NiRb4F6 (R-3c, no. 167) was studied in r2SCAN+U, where its Ni atomic magnetic moment μ(Ni) equals 1.75 μ_B and its F atomic magnetic moment μ(F) equals 0.03 μ_B.
cubic Laves phase Os2Np was studied in r2SCAN, where its Np atomic magnetic moment μ(Np) equals 3.43 μ_B and its Os atomic magnetic moment μ(Os) equals -0.33 μ_B. Experiment gives it an ordered moment of 0.4 μB (polycrystal, for Np, Mössbauer hyperfine field).
RhNi2Ag3O6 (C2/m, no. 12) was studied in r2SCAN+U, where its Ni atomic magnetic moment μ(Ni) equals 1.51 μ_B and its Rh atomic magnetic moment μ(Rh) equals -0.53 μ_B.
Within r2SCAN+rVV10, Ce4ZnSe3 (Pm-3m) is found to have a Zn atomic magnetic moment μ(Zn) of 0.04 μ_B.
NpO5I (Pna2_1, no. 33) was studied in r2SCAN, where its Np atomic magnetic moment μ(Np) equals 1.58 μ_B.
NiFeScP2 (I-4m2, no. 119) was studied in r2SCAN, where its Fe atomic magnetic moment μ(Fe) equals 1.45 μ_B and its Ni atomic magnetic moment μ(Ni) equals 0.23 μ_B.
IrNi4Ca2Sb3 (P-4m2, no. 115) was studied in r2SCAN, where its Ir atomic magnetic moment μ(Ir) equals 0.42 μ_B.
Ni7Fe2 (P-31m, no. 162) was studied in r2SCAN, where its Fe atomic magnetic moment μ(Fe) equals 2.99 μ_B.
Within r2SCAN, IrYbF6 (Fm-3m, no. 225) is found to have an Yb atomic magnetic moment μ(Yb) of 0.81 μ_B and an Ir atomic magnetic moment μ(Ir) of 0.10 μ_B.
CoPd6Cu5 (Immm) was studied in r2SCAN, where its Co atomic magnetic moment μ(Co) equals 2.35 μ_B.
Cr2WNb (Fm-3m, no. 225) was studied in r2SCAN, where its Nb atomic magnetic moment μ(Nb) equals -0.21 μ_B, its W atomic magnetic moment μ(W) equals -0.27 μ_B and its Cr atomic magnetic moment μ(Cr) equals 0.61 μ_B.
Within r2SCAN+U, V2MgO2F6 (C2, no. 5) is found to have a V atomic magnetic moment μ(V) of 0.78 μ_B and an O atomic magnetic moment μ(O) of -0.14 μ_B.
Within r2SCAN+U, CuMnFe4O8 (F-43m) is found to have a Cu atomic magnetic moment μ(Cu) of -0.48 μ_B, a Mn atomic magnetic moment μ(Mn) of -3.91 μ_B and a Fe atomic magnetic moment μ(Fe) of 3.97 μ_B.
Within r2SCAN+rVV10, Pu3K3TeS8 (R-3m, no. 166) is found to have a Pu atomic magnetic moment μ(Pu) of 4.73 μ_B and a Te atomic magnetic moment μ(Te) of 0.04 μ_B.
MnCa2Cl6 (Pnnm, no. 58) was studied in r2SCAN+U+rVV10, where its Mn atomic magnetic moment μ(Mn) equals 4.50 μ_B.
Within r2SCAN, Mn2NiPt8 (C2/m) is found to have a Ni atomic magnetic moment μ(Ni) of 1.05 μ_B.